Relaxed structures from a DFT study of interstitial Co in As2Se3 (C2/m)

They can include metastable forms and reference structures, such as a clean host or a free molecule. Learned potentials proposed many of the starting structures, and made any amorphous part.

A periodic cell (As20CoSe30, charge +1, atomic moments summing to 1.9 μB), relaxed in r2SCAN+rVV10:
51
Lattice="-0.8078 0 9.4708 6.8407 -9.333 0.0162 6.8407 9.333 0.0162" pbc="T T T"
Se 5.009 -5.595 0.283
Se 4.996 -1.887 0.313
Se 11.851 0.019 0.288
Se 4.997 1.877 0.336
Se 5.001 5.648 0.3
As 9.515 -3.665 1.229
As 2.669 -1.912 1.212
As 2.663 1.878 1.212
As 9.56 0.054 1.376
As 9.565 3.712 1.378
Se 6.966 -7.449 2.61
Se 7.027 -3.697 2.707
Se 7.007 7.453 2.692
Se 7.096 0.023 2.806
Se 7.087 3.729 2.799
Se 10.395 1.882 3.137
Se 3.445 -3.697 3.26
Se 10.305 -1.883 3.285
Se 3.356 0.02 3.296
Se 3.385 3.723 3.282
As 7.882 -5.594 4.014
As 1.007 0.015 3.989
As 8.071 -1.881 4.123
As 8.132 1.878 4.13
As 8.049 5.636 4.11
Co 3.6 1.874 4.67
As 4.743 -5.583 5.404
As 4.864 -1.841 5.448
As 11.579 0.014 5.418
As 4.847 5.607 5.433
As 5.684 1.878 5.491
Se 9.455 -3.776 6.301
Se 2.627 -1.809 6.291
Se 9.353 0.003 6.307
Se 9.356 3.768 6.31
Se 2.302 1.872 6.522
Se 5.667 -7.45 6.814
Se 5.766 -3.734 6.788
Se 5.758 7.493 6.783
Se 5.903 -0.048 6.976
Se 5.898 3.806 6.966
As 3.33 0.065 8.105
As 3.329 3.69 8.097
As 3.362 -3.696 8.176
As 10.207 -1.872 8.195
As 10.141 1.884 8.166
Se 1.012 -0.002 9.133
Se 7.855 -5.578 9.153
Se 7.84 -1.894 9.212
Se 7.842 5.647 9.201
Se 7.809 1.875 9.296

A periodic cell (As20CoSe30, atomic moments summing to 1.1 μB), relaxed in r2SCAN+rVV10 with forces of up to 0.13 eV/Å left:
51
Lattice="-0.8078 0 9.4708 6.8407 -9.333 0.0162 6.8407 9.333 0.0162" pbc="T T T"
Se 5.142 -1.925 0.227
Se 5.009 -5.643 0.276
Se 11.888 -0.013 0.254
Se 4.978 1.858 0.256
Se 4.986 5.646 0.274
As 9.464 -3.743 1.214
As 2.671 1.88 1.18
As 9.508 3.633 1.202
As 2.986 -2.206 1.263
As 9.554 -0.031 1.375
Co 2 -0.256 2.095
Se 7.09 -3.766 2.729
Se 7.178 0.014 2.689
Se 7.058 3.732 2.686
Se 7.064 -7.601 2.79
Se 6.993 7.509 2.787
Se 3.444 -3.756 3.177
Se 10.302 -1.853 3.199
Se 10.31 1.903 3.182
Se 3.457 3.706 3.189
Se 3.977 0.047 3.308
As 7.987 5.565 4.044
As 8.08 -5.629 4.067
As 8.089 -1.905 4.086
As 8.087 1.877 4.068
As 1.157 -0.08 4.233
As 4.624 -1.666 5.105
As 4.75 1.901 5.3
As 11.628 -0.011 5.411
As 4.854 5.565 5.389
As 4.973 -5.616 5.465
Se 9.43 -3.735 6.22
Se 2.521 -1.873 6.249
Se 9.519 3.745 6.231
Se 9.384 0.026 6.27
Se 2.542 1.894 6.311
Se 5.731 0.033 6.583
Se 5.796 -7.55 6.817
Se 5.79 3.794 6.776
Se 5.738 7.481 6.78
Se 5.786 -3.826 6.868
As 3.521 -3.807 8.008
As 3.288 0.037 8.093
As 10.204 1.815 8.148
As 3.324 3.78 8.113
As 10.187 -1.864 8.161
Se 7.808 -5.422 9.038
Se 0.94 0.064 9.107
Se 7.84 1.837 9.149
Se 7.825 -1.817 9.211
Se 7.879 5.628 9.212

A periodic cell (As20CoSe30, atomic moments summing to 1.1 μB), relaxed in r2SCAN+rVV10:
51
Lattice="-0.8078 0 9.4708 6.8407 -9.333 0.0162 6.8407 9.333 0.0162" pbc="T T T"
Se 5.12 -5.572 0.27
Se 5.03 -1.753 0.293
Se 11.865 0.006 0.415
Se 4.887 1.927 0.423
Se 4.87 5.556 0.422
As 9.628 3.771 1.169
As 2.701 -1.968 1.256
As 9.54 0.047 1.315
As 2.598 1.804 1.367
As 9.283 -3.705 1.454
Se 7.061 3.75 2.636
Se 7.033 7.377 2.625
Se 6.835 -3.465 2.668
Se 7 0.193 2.657
Se 7.003 -7.606 2.952
Se 3.41 -0.019 3.144
Se 3.441 -3.688 3.156
Se 10.137 -1.822 3.203
Se 10.316 1.846 3.184
Se 3.319 3.781 3.225
As 7.856 -1.703 4.011
As 8.045 1.952 4.014
As 8.024 5.568 3.998
As 1.204 -0.207 4.072
As 8.159 -6.012 4.439
Co 6.489 -4.428 4.805
As 4.948 -6.057 5.123
As 4.79 1.978 5.372
As 4.969 -1.697 5.48
As 11.765 -0.165 5.511
As 4.834 5.605 5.483
Se 2.445 1.852 6.165
Se 9.416 -3.65 6.336
Se 2.689 -1.852 6.292
Se 9.505 -0.006 6.348
Se 9.699 3.777 6.26
Se 5.941 -7.662 6.764
Se 5.79 0.241 6.782
Se 5.768 3.732 6.793
Se 6.019 -3.413 6.859
Se 5.855 7.361 6.899
As 3.554 -3.807 7.986
As 10.277 1.809 8.137
As 10.142 -1.9 8.271
As 3.29 -0.048 8.253
As 3.198 3.812 8.324
Se 7.949 1.922 9.06
Se 7.962 5.558 9.069
Se 7.729 -5.565 9.229
Se 7.832 -1.783 9.194
Se 0.963 -0.02 9.153

A periodic cell (As20CoSe30, atomic moments summing to 1.3 μB), relaxed in r2SCAN+rVV10 with forces of up to 0.13 eV/Å left:
51
Lattice="-0.8078 0 9.4708 6.8407 -9.333 0.0162 6.8407 9.333 0.0162" pbc="T T T"
Se 4.945 -5.574 0.338
Se 4.945 -1.89 0.34
Se 11.858 0.062 0.345
Se 5.017 1.806 0.328
Se 5.088 5.602 0.296
As 9.542 -3.73 1.136
As 2.696 1.849 1.248
As 2.654 -1.892 1.303
As 9.537 0.019 1.264
As 9.495 3.757 1.321
Se 7.159 -3.733 2.741
Se 7.079 -7.368 2.791
Se 7.081 -0.096 2.794
Se 7.004 3.836 2.772
Se 7.002 7.361 2.773
Se 3.461 -3.733 3.092
Se 10.403 -1.825 3.185
Se 3.345 -0.017 3.179
Se 10.189 1.882 3.194
Se 3.563 3.689 3.17
Co 5.114 5.598 3.284
As 8.159 -5.538 4.111
As 8.16 -1.927 4.112
As 1.133 0.059 4.078
As 7.978 1.81 4.097
As 8.098 5.6 4.128
As 4.871 -5.551 5.442
As 4.867 -1.913 5.445
As 11.738 0.112 5.45
As 4.894 1.753 5.434
As 5.156 5.598 5.587
Se 9.683 -3.733 6.281
Se 2.593 -1.875 6.252
Se 9.462 0.029 6.294
Se 2.619 1.838 6.28
Se 9.437 3.744 6.268
Se 5.81 -7.352 6.816
Se 5.811 -3.731 6.81
Se 5.81 -0.115 6.819
Se 5.903 3.454 6.822
Se 5.903 7.749 6.827
As 3.249 -3.733 8.121
As 10.29 -1.82 8.118
As 3.445 3.684 8.102
As 3.328 -0.032 8.192
As 10.17 1.896 8.208
Se 7.911 -5.587 9.083
Se 7.911 -1.881 9.084
Se 0.99 0.039 9.14
Se 7.799 5.598 9.116
Se 7.831 1.827 9.157

A periodic cell (As20CoSe30, charge +2, atomic moments summing to 1.1 μB), relaxed in r2SCAN+rVV10:
51
Lattice="-0.8078 0 9.4708 6.8407 -9.333 0.0162 6.8407 9.333 0.0162" pbc="T T T"
Co 6.828 -7.451 0.129
Se 5.093 -5.695 0.279
Se 5.018 -1.884 0.342
Se 11.932 0.126 0.296
Se 5.063 1.883 0.346
Se 5.014 5.657 0.339
As 9.533 -3.614 1.421
As 2.692 -1.952 1.401
As 9.553 0.094 1.371
As 2.767 1.886 1.414
As 9.551 3.676 1.367
Se 7.025 -7.451 2.68
Se 7.055 -3.667 2.712
Se 7.115 0.047 2.728
Se 7.121 3.72 2.722
Se 7.058 7.434 2.71
Se 3.423 -3.71 3.203
Se 10.265 -1.855 3.219
Se 10.294 1.885 3.202
Se 3.398 -0.001 3.369
Se 3.402 3.768 3.371
As 7.964 -5.55 4.069
As 8.006 -1.824 4.097
As 1.121 -0.018 4.056
As 8.006 5.591 4.098
As 8.077 1.882 4.168
As 4.706 1.884 5.379
As 4.9 -5.555 5.532
As 4.836 -1.837 5.473
As 11.741 -0.013 5.548
As 4.838 5.606 5.476
Se 9.467 0.007 6.253
Se 9.468 3.762 6.258
Se 9.43 -3.692 6.401
Se 2.591 -1.878 6.387
Se 2.527 1.883 6.401
Se 5.708 3.723 6.846
Se 5.816 -7.45 6.946
Se 5.812 -3.666 6.876
Se 5.706 0.043 6.85
Se 5.815 7.434 6.877
As 10.095 1.883 8.144
As 3.34 -3.612 8.168
As 10.177 -1.956 8.182
As 3.343 0.08 8.205
As 3.34 3.683 8.204
Se 7.864 -1.899 9.249
Se 7.807 1.882 9.229
Se 7.863 5.662 9.246
Se 7.772 -5.695 9.334
Se 0.932 0.132 9.32

A periodic cell (As20CoSe30, charge +2, atomic moments summing to 1 μB), relaxed in r2SCAN+rVV10 with forces of up to 0.16 eV/Å left:
51
Lattice="-0.8078 0 9.4708 6.8407 -9.333 0.0162 6.8407 9.333 0.0162" pbc="T T T"
Se 5.049 -5.642 0.315
Se 5.034 -1.833 0.266
Se 11.903 0.014 0.317
Se 5.033 5.54 0.289
Se 4.989 1.837 0.398
As 2.681 1.867 1.015
As 9.569 -0.005 1.283
As 9.556 3.679 1.307
As 9.554 -3.71 1.367
As 2.661 -1.958 1.358
Se 7.015 -3.633 2.566
Se 7.075 0.008 2.686
Se 7.062 3.706 2.699
Se 7.112 7.435 2.67
Se 6.821 -7.338 2.826
Se 3.443 -3.712 3.184
Se 10.266 -1.944 3.208
Se 3.562 -0.189 3.276
Co 2.326 1.871 3.292
Se 10.294 1.852 3.309
Se 3.473 3.888 3.261
As 7.987 -1.855 4.012
As 8.015 5.55 4.041
As 7.693 -5.474 4.067
As 8.036 1.858 4.081
As 1.342 -0.182 4.219
As 4.81 -5.603 5.414
As 11.689 -0.006 5.398
As 5.028 1.843 5.383
As 4.866 5.591 5.449
As 4.843 -1.891 5.503
Se 2.657 1.889 5.795
Se 9.463 -0.045 6.295
Se 9.425 3.742 6.32
Se 9.457 -3.739 6.398
Se 2.582 -1.918 6.403
Se 5.808 -7.469 6.738
Se 5.808 -3.762 6.845
Se 5.788 3.708 6.842
Se 5.843 7.464 6.783
Se 5.779 0.006 6.865
As 10.193 -1.827 8.129
As 3.35 -3.816 8.163
As 3.374 -0.115 8.188
As 10.258 1.834 8.177
As 3.387 3.842 8.157
Se 7.81 -5.636 9.196
Se 7.889 -1.816 9.151
Se 0.962 0.016 9.202
Se 7.89 1.841 9.213
Se 7.858 5.516 9.191

A periodic cell (As20CoSe30, charge +3), relaxed in HSE06:
51
Lattice="-0.8078 0 9.4708 6.8407 -9.333 0.0162 6.8407 9.333 0.0162" pbc="T T T"
Se 5.019 -5.609 0.326
Se 5.019 -1.855 0.325
Se 11.905 0.065 0.296
Se 5.068 1.803 0.277
Se 4.929 5.599 0.657
As 9.376 -3.732 1.073
As 2.749 -1.963 1.213
As 9.592 3.835 1.235
As 9.303 0.213 1.42
As 2.46 1.659 1.401
Se 7.054 -7.535 2.579
Se 7.053 0.07 2.584
Se 7.003 3.982 2.713
Se 7.001 7.216 2.715
Se 3.565 -3.734 3.079
Se 7.135 -3.732 3.075
Co 5.104 5.598 3.064
Se 10.495 -1.878 3.181
Se 3.653 3.738 3.169
Se 3.143 -0.017 3.31
Se 9.986 1.885 3.327
As 0.858 -0.008 4.001
As 7.698 1.877 4.019
As 8.248 5.6 4.138
As 8.377 -5.388 4.333
As 8.376 -2.075 4.33
As 4.897 -5.611 5.396
As 4.898 -1.857 5.395
As 11.668 0.008 5.404
As 4.828 1.86 5.387
As 4.901 5.598 5.372
Se 9.348 -3.731 6.018
Se 2.652 -1.893 6.233
Se 9.491 3.758 6.249
Se 9.477 -0.08 6.425
Se 2.637 1.945 6.406
Se 5.872 3.769 6.598
Se 5.873 7.428 6.594
Se 5.815 -3.733 6.743
Se 5.8 -7.469 6.778
Se 5.8 0.001 6.778
As 3.296 -3.733 7.931
As 10.165 -1.608 8.297
As 3.453 -0.014 8.277
As 10.288 1.881 8.296
As 3.323 3.474 8.279
Se 7.866 -5.646 9.11
Se 7.867 -1.827 9.108
Se 7.888 5.599 9.091
Se 1.04 -0.022 9.173
Se 7.878 1.888 9.191

A periodic cell (As20CoSe30, charge +2, net moment 1 μB), relaxed in HSE06:
51
Lattice="-0.8078 0 9.4708 6.8407 -9.333 0.0162 6.8407 9.333 0.0162" pbc="T T T"
Se 5.073 -5.596 0.301
Se 5.023 -1.856 0.326
Se 11.879 0.017 0.331
Se 5.05 1.809 0.27
Se 4.924 5.582 0.62
As 9.395 -3.749 1.138
As 2.764 -1.976 1.247
As 9.635 3.781 1.238
As 9.501 0.134 1.389
As 2.417 1.659 1.422
Se 7.019 -7.637 2.561
Se 7.073 0.057 2.633
Se 7.113 3.788 2.702
Se 7.013 7.174 2.697
Se 7.082 -3.631 3.018
Co 5.052 5.631 3.048
Se 3.556 -3.754 3.122
Se 10.293 -1.724 3.219
Se 10.191 1.86 3.238
Se 3.543 3.764 3.193
Se 3.163 -0.039 3.312
As 0.868 -0.065 3.983
As 7.927 1.884 4.032
As 8.08 -1.741 4.136
As 8.212 5.535 4.106
As 8.354 -5.184 4.431
As 4.945 -5.627 5.415
As 4.875 -1.871 5.395
As 11.652 -0.016 5.402
As 4.786 1.849 5.374
As 4.845 5.592 5.373
Se 9.358 -3.687 6.081
Se 2.644 -1.911 6.247
Se 9.542 3.724 6.287
Se 9.47 -0.044 6.437
Se 2.599 1.931 6.401
Se 5.835 3.754 6.585
Se 5.838 7.402 6.619
Se 5.851 -3.724 6.74
Se 5.787 0.008 6.749
Se 5.845 -7.5 6.761
As 3.338 -3.723 7.986
As 10.277 1.915 8.244
As 10.15 -1.659 8.292
As 3.428 0.004 8.262
As 3.304 3.492 8.271
Se 7.845 -5.654 9.15
Se 7.875 -1.834 9.13
Se 7.93 5.585 9.111
Se 1.037 -0.047 9.182
Se 7.933 1.916 9.162

A periodic cell (As20CoSe30, charge +2, net moment 3 μB), relaxed in HSE06:
51
Lattice="-0.8078 0 9.4708 6.8407 -9.333 0.0162 6.8407 9.333 0.0162" pbc="T T T"
Se 5.084 -5.596 0.3
Se 5.054 -1.863 0.312
Se 11.86 0.019 0.315
Se 5.039 1.814 0.266
Se 4.922 5.571 0.433
As 9.408 -3.743 1.093
As 9.651 3.794 1.226
As 2.785 -1.953 1.25
As 9.521 0.155 1.353
As 2.442 1.671 1.437
Se 7.06 -7.612 2.611
Se 7.096 0.037 2.647
Se 7.11 3.824 2.675
Se 7.08 7.241 2.69
Se 7.1 -3.629 2.997
Co 5.01 5.598 2.968
Se 3.573 -3.757 3.141
Se 10.347 -1.71 3.231
Se 10.164 1.864 3.241
Se 3.216 -0.048 3.297
Se 3.47 3.671 3.256
As 0.934 -0.056 4.009
As 7.907 1.894 4.032
As 8.101 -1.758 4.125
As 8.228 5.554 4.106
As 8.291 -5.219 4.453
As 4.941 -5.625 5.414
As 4.878 -1.867 5.388
As 11.662 -0.01 5.415
As 4.776 1.844 5.382
As 4.801 5.582 5.47
Se 9.312 -3.695 6.141
Se 2.648 -1.915 6.249
Se 9.537 3.722 6.284
Se 9.463 0.005 6.398
Se 2.582 1.867 6.372
Se 5.85 -3.725 6.736
Se 5.786 3.728 6.684
Se 5.792 7.419 6.702
Se 5.839 -7.496 6.778
Se 5.777 0.008 6.758
As 3.357 -3.713 7.996
As 10.131 -1.645 8.24
As 10.28 1.931 8.213
As 3.283 3.477 8.228
As 3.423 -0.003 8.274
Se 7.86 -1.836 9.131
Se 7.942 5.591 9.113
Se 7.833 -5.66 9.183
Se 1.045 -0.071 9.2
Se 7.938 1.924 9.157

A periodic cell (As20CoSe30, charge +1, net moment 2 μB), relaxed in HSE06:
51
Lattice="-0.8078 0 9.4708 6.8407 -9.333 0.0162 6.8407 9.333 0.0162" pbc="T T T"
Se 5.047 -5.609 0.293
Se 5.048 -1.853 0.292
Se 11.835 0.016 0.31
Se 4.994 1.853 0.294
Se 4.985 5.6 0.399
As 9.495 -3.73 1.211
As 2.78 -1.886 1.262
As 9.512 0.058 1.332
As 2.669 1.811 1.317
As 9.62 3.759 1.276
Se 7.106 3.838 2.722
Se 7.109 7.364 2.724
Se 7.099 -7.432 2.76
Se 7.1 -3.734 2.845
Se 7.096 -0.035 2.757
Co 5.138 5.596 3.129
Se 3.562 -3.735 3.179
Se 10.324 -1.806 3.176
Se 3.374 0.001 3.23
Se 3.483 3.668 3.165
Se 10.211 1.862 3.25
As 1.135 0.005 4.047
As 8.136 -1.915 4.147
As 7.969 1.86 4.061
As 8.193 5.599 4.096
As 8.136 -5.552 4.15
As 4.849 -5.602 5.392
As 4.85 -1.863 5.394
As 11.684 0 5.444
As 4.844 1.868 5.43
As 4.889 5.6 5.511
Se 9.462 -3.731 6.213
Se 2.631 -1.877 6.288
Se 2.622 1.885 6.332
Se 9.472 3.744 6.304
Se 9.463 -0.019 6.35
Se 5.828 -3.734 6.711
Se 5.804 -7.47 6.766
Se 5.802 0.002 6.77
Se 5.839 3.719 6.786
Se 5.839 7.482 6.785
As 3.369 -3.734 8.085
As 10.179 -1.775 8.201
As 3.378 -0.017 8.172
As 10.219 1.883 8.189
As 3.339 3.643 8.191
Se 7.883 -5.615 9.159
Se 7.883 -1.855 9.157
Se 1.06 -0.036 9.171
Se 7.902 1.901 9.185
Se 7.941 5.598 9.162

A periodic cell (As20CoSe30, net moment 1 μB), relaxed in HSE06 with forces of up to 0.10 eV/Å left:
51
Lattice="-0.8078 0 9.4708 6.8407 -9.333 0.0162 6.8407 9.333 0.0162" pbc="T T T"
Se 5.02 5.62 0.241
Se 4.922 -5.557 0.324
Se 11.825 0.043 0.286
Se 4.938 1.848 0.316
Se 4.899 -1.873 0.37
As 9.548 -3.695 1.153
As 9.525 0.03 1.218
As 2.63 1.88 1.234
As 2.689 -1.867 1.351
As 9.484 3.731 1.362
Se 7.057 -7.456 2.742
Se 7.09 -3.691 2.725
Se 7.087 -0.043 2.767
Se 7.057 3.73 2.806
Se 6.996 7.45 2.943
Se 3.417 -3.722 3.147
Se 10.275 -1.863 3.08
Se 3.394 0.013 3.142
Se 3.425 3.682 3.077
Se 10.268 1.868 3.163
As 8.064 -5.576 4.012
As 8.087 -1.887 4.076
As 1.219 0.057 4.108
As 8.065 1.837 4.071
As 8.082 5.573 4.171
Co 5.194 7.218 4.661
As 4.737 4.993 5.133
As 4.821 -1.854 5.447
As 4.877 -5.494 5.469
As 4.953 1.752 5.522
As 11.789 0.206 5.565
Se 2.568 -1.842 6.247
Se 9.539 -3.795 6.26
Se 9.507 0.056 6.293
Se 2.677 1.846 6.273
Se 9.452 3.771 6.279
Se 5.783 -3.66 6.817
Se 5.883 3.594 6.839
Se 5.843 -7.222 6.892
Se 5.82 -0.104 6.871
Se 5.92 7.789 6.879
As 10.343 -1.825 8.056
As 3.36 3.728 8.121
As 3.231 -3.739 8.184
As 3.272 0.026 8.194
As 10.157 1.919 8.192
Se 7.89 -5.593 9.061
Se 7.933 -1.858 9.09
Se 1 0.033 9.142
Se 7.854 1.886 9.144
Se 7.822 5.586 9.185

A periodic cell (As20CoSe30, charge -1, net moment 2 μB), relaxed in HSE06:
51
Lattice="-0.8078 0 9.4708 6.8407 -9.333 0.0162 6.8407 9.333 0.0162" pbc="T T T"
Se 5.027 -1.734 0.234
Se 5.058 -5.593 0.363
Se 4.854 1.911 0.397
Se 4.866 5.571 0.411
Se 11.828 -0.011 0.481
As 2.756 -1.998 1.209
As 9.484 0.008 1.244
As 9.583 3.765 1.181
As 9.33 -3.593 1.408
As 2.612 1.831 1.388
Se 6.862 -3.35 2.595
Se 6.961 0.187 2.629
Se 7.028 3.829 2.657
Se 7.112 7.341 2.705
Se 7.059 -7.638 2.987
Se 10.166 1.93 3.037
Se 3.497 -3.767 3.138
Se 3.436 -0.021 3.143
Se 10.11 -1.771 3.191
Se 3.313 3.79 3.193
As 7.959 1.973 3.942
As 7.835 -1.671 3.978
As 8.1 5.546 4.04
As 1.27 -0.225 4.099
As 8.198 -6.014 4.426
Co 6.171 -4.682 4.5
As 4.874 -6.494 5.339
As 4.767 1.975 5.339
As 4.959 -1.705 5.429
As 4.908 5.642 5.54
As 11.886 0.317 5.622
Se 2.435 1.892 6.137
Se 2.698 -1.908 6.278
Se 9.661 3.635 6.319
Se 9.464 -3.627 6.363
Se 9.638 0.04 6.366
Se 5.98 -3.456 6.649
Se 5.708 0.235 6.754
Se 5.718 3.685 6.769
Se 5.888 7.257 6.96
Se 6.051 -7.542 7.233
As 3.538 -3.825 7.878
As 10.25 -1.87 8.13
As 3.267 -0.025 8.291
As 10.305 1.818 8.337
As 3.183 3.871 8.34
Se 8.005 5.612 8.99
Se 7.862 -1.805 9.097
Se 7.94 1.906 9.076
Se 0.973 -0.047 9.237
Se 7.749 -5.537 9.266

A periodic cell (As20CoSe30, charge -1), relaxed in HSE06 with forces of up to 0.11 eV/Å left:
51
Lattice="-0.8078 0 9.4708 6.8407 -9.333 0.0162 6.8407 9.333 0.0162" pbc="T T T"
Se 5.121 -5.588 0.252
Se 5.043 -1.78 0.332
Se 11.833 -0.012 0.386
Se 4.876 1.922 0.44
Se 4.838 5.576 0.44
As 2.767 -1.938 1.217
As 9.671 3.769 1.153
As 9.537 0.004 1.282
As 2.59 1.804 1.398
As 9.312 -3.774 1.513
Se 7.101 3.762 2.647
Se 6.831 -3.474 2.682
Se 6.998 0.191 2.679
Se 7.046 7.378 2.657
Se 6.968 -7.628 2.874
Se 3.452 -3.676 3.154
Se 10.113 -1.836 3.205
Se 3.365 0.001 3.168
Se 10.288 1.815 3.168
Se 3.172 3.789 3.24
As 7.836 -1.728 4.007
As 8.054 1.948 4.008
As 8.049 5.581 3.995
As 1.142 -0.159 4.053
As 7.95 -5.953 4.464
Co 6.453 -4.354 4.765
As 4.936 -5.941 5.03
As 5.03 -1.731 5.498
As 11.725 -0.151 5.456
As 4.808 1.952 5.493
As 4.818 5.586 5.509
Se 9.413 -3.676 6.347
Se 2.753 -1.836 6.298
Se 9.499 0.006 6.332
Se 2.574 1.819 6.332
Se 9.712 3.795 6.26
Se 5.905 -7.621 6.626
Se 6.038 -3.471 6.834
Se 5.863 0.191 6.82
Se 5.83 7.381 6.842
Se 5.769 3.765 6.851
As 3.553 -3.777 7.991
As 10.283 1.8 8.101
As 3.331 -0.004 8.219
As 10.104 -1.936 8.281
As 3.199 3.766 8.35
Se 1.036 -0.015 9.121
Se 7.996 1.922 9.06
Se 8.024 5.572 9.061
Se 7.748 -5.59 9.249
Se 7.83 -1.791 9.174

A periodic cell (As20CoSe30, charge -1), relaxed in HSE06:
51
Lattice="-0.8078 0 9.4708 6.8407 -9.333 0.0162 6.8407 9.333 0.0162" pbc="T T T"
Se 5.125 -5.565 0.259
Se 5.045 -1.787 0.347
Se 11.823 0.002 0.408
Se 4.876 1.947 0.459
Se 4.834 5.598 0.451
As 9.668 3.783 1.131
As 2.788 -1.966 1.234
As 9.534 0.023 1.282
As 2.588 1.774 1.356
As 9.272 -3.754 1.509
Se 7.083 3.785 2.632
Se 7.012 7.336 2.633
Se 6.903 -7.691 2.733
Se 6.836 -3.395 2.662
Se 6.981 0.232 2.661
Se 3.442 -3.665 3.147
Se 10.273 1.835 3.115
Se 10.096 -1.793 3.201
Se 3.328 0.022 3.176
Se 3.162 3.771 3.211
As 7.826 -1.655 3.986
As 1.081 -0.173 3.977
As 8.045 1.978 3.981
As 8.04 5.578 3.987
As 7.992 -6.175 4.338
Co 6.467 -4.466 4.778
As 4.899 -6.156 5.159
As 5.038 -1.661 5.515
As 11.784 -0.171 5.522
As 4.82 1.979 5.515
As 4.822 5.581 5.515
Se 2.77 -1.792 6.302
Se 9.538 0.026 6.328
Se 9.721 3.775 6.284
Se 9.42 -3.664 6.352
Se 2.595 1.835 6.391
Se 5.97 -7.689 6.756
Se 5.886 0.232 6.831
Se 6.03 -3.38 6.869
Se 5.784 3.787 6.863
Se 5.855 7.339 6.865
As 3.592 -3.758 7.994
As 10.284 1.778 8.142
As 3.337 0.018 8.222
As 10.079 -1.967 8.27
As 3.2 3.781 8.373
Se 7.997 1.944 9.039
Se 1.045 0.001 9.091
Se 8.032 5.596 9.056
Se 7.743 -5.572 9.246
Se 7.824 -1.785 9.161

A periodic cell (As20CoSe30, net moment 3 μB), relaxed in HSE06:
51
Lattice="-0.8078 0 9.4708 6.8407 -9.333 0.0162 6.8407 9.333 0.0162" pbc="T T T"
Se 5.011 -5.61 0.343
Se 5.012 -1.855 0.345
Se 11.847 0.021 0.336
Se 5.006 1.849 0.321
Se 5.008 5.602 0.345
As 9.52 -3.732 1.152
As 2.747 -1.893 1.293
As 9.549 0.046 1.311
As 2.707 1.826 1.294
As 9.586 3.763 1.308
Se 7.068 -7.382 2.723
Se 7.098 -3.732 2.748
Se 7.07 -0.084 2.726
Se 7.063 3.882 2.749
Se 7.064 7.316 2.747
Se 3.515 -3.733 3.147
Se 10.308 -1.815 3.185
Se 3.319 -0.001 3.225
Se 10.162 1.866 3.242
Se 3.465 3.679 3.17
Co 5.118 5.598 3.182
As 1.071 0.069 4.005
As 7.914 1.798 4.024
As 8.077 -5.546 4.067
As 8.08 -1.921 4.068
As 8.143 5.6 4.1
As 4.897 -5.593 5.452
As 4.897 -1.873 5.453
As 11.717 0.039 5.466
As 4.878 1.827 5.452
As 4.956 5.599 5.57
Se 9.537 -3.733 6.289
Se 2.656 -1.88 6.309
Se 9.488 -0.003 6.341
Se 2.649 1.868 6.327
Se 9.497 3.749 6.323
Se 5.832 -7.435 6.791
Se 5.851 -3.733 6.761
Se 5.831 -0.031 6.793
Se 5.868 3.66 6.79
Se 5.866 7.541 6.788
As 3.338 -3.733 8.103
As 3.375 3.66 8.138
As 10.214 -1.795 8.153
As 3.374 -0.024 8.201
As 10.215 1.888 8.215
Se 7.914 -5.61 9.114
Se 7.915 -1.86 9.115
Se 7.92 5.598 9.148
Se 1.066 -0.009 9.153
Se 7.907 1.874 9.17

A periodic cell (As20CoSe30, charge +2, net moment 3 μB), relaxed in HSE06:
51
Lattice="-0.8078 0 9.4708 6.8407 -9.333 0.0162 6.8407 9.333 0.0162" pbc="T T T"
Se 5.037 -5.598 0.299
Se 5.046 -1.86 0.301
Se 11.822 0.039 0.302
Se 4.98 1.83 0.276
Se 4.963 5.599 0.387
As 9.438 -3.739 1.079
As 2.776 -1.913 1.258
As 9.491 0.121 1.347
As 2.655 1.748 1.313
As 9.61 3.784 1.277
Se 7.078 -7.42 2.743
Se 7.093 3.85 2.733
Se 7.097 7.363 2.722
Se 7.09 -0.044 2.763
Se 7.088 -3.73 2.862
Co 5.023 5.596 2.981
Se 3.561 -3.73 3.17
Se 10.336 -1.759 3.241
Se 3.339 0.005 3.229
Se 3.483 3.623 3.212
Se 10.181 1.871 3.257
As 1.094 0.027 4.04
As 7.936 1.843 4.07
As 8.208 5.608 4.116
As 8.11 -5.541 4.155
As 8.132 -1.943 4.179
As 4.864 -5.6 5.419
As 4.867 -1.869 5.414
As 11.656 0.011 5.427
As 4.822 1.854 5.409
As 4.798 5.602 5.523
Se 9.377 -3.73 6.212
Se 2.632 -1.879 6.275
Se 2.598 1.868 6.343
Se 9.469 3.753 6.297
Se 9.437 -0.004 6.365
Se 5.826 -3.732 6.747
Se 5.807 3.727 6.735
Se 5.81 7.473 6.732
Se 5.783 -7.471 6.791
Se 5.789 0.006 6.787
As 3.356 -3.739 8.075
As 3.302 3.565 8.147
As 10.146 -1.71 8.182
As 3.387 -0.051 8.18
As 10.219 1.903 8.203
Se 7.857 -5.628 9.124
Se 7.861 -1.837 9.131
Se 1.051 -0.051 9.176
Se 7.885 1.912 9.203
Se 7.923 5.598 9.158
